[HSE06 hybrid DFT] Zn2(O2)F4 (space group C2/m): computed electronic band gap = 4.6 eV
[HSE06 hybrid DFT] Ca(NH2SO3)2·4H2O (space group C2/c): computed electronic band gap = 6.8 eV
[HSE06 hybrid DFT] Mg2Pd4Sn3 (space group C2/m): computed electronic band gap = 0.0 eV
[HSE06 hybrid DFT] silver chromium diselenide (AgCrSe2) (space group R3m): computed electronic band gap = 0.7 eV; vs experiment: band gap 0.5 eV (ordered layered phase, single crystal, optical conductivity from reflectivity)
[HSE06 hybrid DFT] RbFeScF6 (space group C2): computed electronic band gap = 4.1 eV
[r2SCAN meta-GGA] Sc3BiPO (space group P2_1/m): computed electronic band gap = 0.0 eV
[HSE06 hybrid DFT] CrTiF6 (space group C2/m): computed electronic band gap = 2.5 eV
[r2SCAN meta-GGA] A-type diamericium trioxide: computed electronic band gap = 0.1 eV
[HSE06 hybrid DFT] Nb3O7F (space group Cmmm): computed electronic band gap = 3.0 eV; vs experiment: band gap 3.39 eV (powder, UV-Vis diffuse reflectance)
[r2SCAN meta-GGA] Ca6Ni2Bi (space group Immm): computed electronic band gap = 0.0 eV
[HSE06 hybrid DFT] SrPb5S6 (space group C2/m): computed electronic band gap = 1.5 eV
[HSE06 hybrid DFT] silver metaborate (AgBO2) (space group C2/c): computed electronic band gap = 3.2 eV